First-principles data

zinc-blende SiGe (F-43m), +3.6% biaxial strain in the (110) plane; GFN1-xTB (tight binding) (remark: without LO-TO splitting); top optical phonon 315 cm-1; vs measured: Si0.5Ge0.5 (diamond-type random alloy, Fd-3m): highest zone-centre phonon = 490 cm⁻¹ (film, 300 K, Raman scattering)
In4Ga3N3Sb4 (#8), P = 1.5 GPa; DFT (LDA); volume 21.8 Å³/atom
MnFeAs (#189), (10-10)-plane biaxial strain: -3%; PET-OMat-S (machine-learned potential); energy relative to the unstrained cell 15.73 meV/atom; mean in-plane stress, positive in tension -6.848 GPa
HfVSi4 (#38); SevenNet-0 (machine-learned potential); lowest optical phonon at the zone centre (negative if imaginary) 101.4 cm⁻¹
MoReTe4 (#8), -1% [010] uniaxial strain; PBE+D3(BJ); density of states within about 0.2 eV of the Fermi level 0.414 states/eV per atom; energy relative to the unstrained cell 0.734 meV/atom; uniaxial stress, positive in tension -1.085 GPa
TlInGeCl3I3 (#160), (0001)-plane biaxial strain: -3%; rev-vdW-DF2; strain normal to the (0001) plane 1.543 %
Nb2TiN3 (#10); PET-OMat-S (machine-learned potential) (remark: without LO-TO splitting); top optical phonon 547 cm-1
AsTe (Fm-3m), +1% biaxial strain in the (001) plane, other dimensions held; DFT-PBEsol; computed band gap 0.00 eV
elpasolite Cs2LiLaCl6 (Fm-3m); vdW-DF-C09; volume 29.6 Å³/atom
InGaAl2O6 (#8); DFT-PBEsol; computed band gap 2.66 eV
A-gadolinium oxide; DFT-PBEsol; density 8.692 g/cm³; mean distance to the nearest neighbour 2.297 Å; lattice constant a 3.702 Å; lattice constant c 5.835 Å; shortest distance from Gd to another atom 2.227 Å; vs measured: Gd2O3 (phase not stated): density = 7.407 g/cm³ (powder, 288 K, printed as relative density)
CdZnSeTe (#156); Stillinger-Weber (force field); volume 27.8 Å³/atom
SnGe3S2Se2 (#44); DFT-PBE; longest distance from S to its first shell of neighbours 2.426 Å
CrBC (R-3m); vdW-DF-cx; energy of formation 0.28 eV/atom
PbRuO4 (#65), P = 12 GPa; DFT (LDA); density of states within about 0.4 eV of the Fermi level 0.568 states/eV per atom; largest spin moment on one atom 0.844 μB
Ti4Ni3P8 (#115); DFT-PBEsol (remark: doubtful: it includes the strain energy of another functional's geometry); energy of formation -0.90 eV/atom